DFT results

Formula & Symmetry & Case & Functional & Remark & Result & measured \\
\hline
GaN (gallium nitride) & - & (0001) in-plane biaxial strain of +4.5%, no out-of-plane cell relaxation & PBE & - & mean nearest-neighbour distance 2.003 angstrom; shortest bond length from N to its first coordination sphere 2.003 angstrom; maximum first-shell N–neighbour separation r$_{max}$ 2.038 angstrom & - \\
CdMnSe$_{2}$ (cadmium manganese selenide) & R$\bar{3}$m & +1.2% biaxial strain parallel to (0001) & PBEsol & - & atomic volume 20.9 Å3/atom & - \\
Th3Si2 & P4/mbm & - & PBEsol & - & near-Fermi-level density of states (DOS, window half-width ≈ 0.2 eV) 0.810 states/eV per atom & - \\
Zn3CdSnSiO8 & R3m & - & MACE-MPA-0 (machine-learned potential) & - & min. optical phonon freq. at Γ (imag. as negative) 51.58 cm⁻¹ & - \\
WGeSiO$_{6}$ & P2 & -1.6% biaxial strain parallel to (010) & rev-vdW-DF2 & - & theoretical minimum direct band gap 2.784 eV & - \\
Bi$_{2}$Ag$_{3}$SbS$_{6}$ & P$\bar{3}$m1 & - & SevenNet-l3i5 (machine-learned potential) & - & incompressibility 61 GPa & - \\
HfNb3O8 & Immm & at 3 GPa & PBE & - & cell length a 6.091 angstrom; cell parameter along the b axis 6.835 angstrom; length of lattice vector c 6.937 angstrom; D$_{calc}$ 6.730 g/cc; mean nearest-neighbour distance 2.039 angstrom & - \\
NbGe$_{2}$ (niobium germanide) & I4/mmm & - & SevenNet-l3i5 (machine-learned potential) & - & E$_{form}$ -0.17 eV atom⁻¹ & NbGe2 (hexagonal, P6222): formation enthalpy -87.1 kJ/mol (298 K, derived from disproportionation temperature and thermodynamic data) \\
PtVS$_{2}$Se$_{2}$ & P$\bar{3}$m1 & -1.6% biaxial strain parallel to (0001) & PBE+D3(BJ) & - & cell length a 3.458 angstrom; length of lattice vector c 21.49 angstrom; D$_{calc}$ 6.985 g/cc; mean nearest-neighbour distance 2.429 angstrom; shortest bond length from V to its first coordination sphere 2.399 angstrom; maximum first-shell V–neighbour separation r$_{max}$ 2.503 angstrom & - \\
CoSe (cobalt selenide) & P6$_{3}$/mmc & - & revPBE & - & atomic volume 14.9 Å3/atom & volume 15.12 Å³/atom (diffraction) \\
InGaAs$_{2}$ (indium gallium arsenide) & P3m1 & - & PBEsol+D3(BJ) & without LO-TO splitting & highest optical phonon frequency at Γ 257 cm⁻¹ & - \\
Mn-Fe-Pt-Ni compound MnFePt$_{2}$Ni$_{4}$ & Pmmm & - & PET-OMat-S (machine-learned potential) & - & incompressibility 156 GPa & - \\
Ba$_{2}$ZrTiO$_{6}$ (barium zirconium titanium oxide) & P4/mmm & at 6 GPa & PBEsol & - & ΔV/V$_{0}$ -3.237 % & - \\
Ge$_{3}$Si$_{7}$ & Imm2 & +3% biaxial strain parallel to (001) & r2SCAN & - & theoretical E$_{g}$ 0.26 eV & Si0.70Ge0.30 (alloy, amorphous): optical gap 1.5 eV (film, hydrogenated (a-Si1-xGex:H)) \\
Pd4SiGe & P-6m2 & - & PBE & - & near-Fermi-level density of states (DOS, window half-width ≈ 0.2 eV) 0.477 states/eV per atom & - \\
FeCo$_{2}$NiGe$_{8}$ (iron cobalt nickel germanide) & P4/mmm & at 4 GPa & r2SCAN & - & theoretical E$_{g}$ 0.00 eV & - \\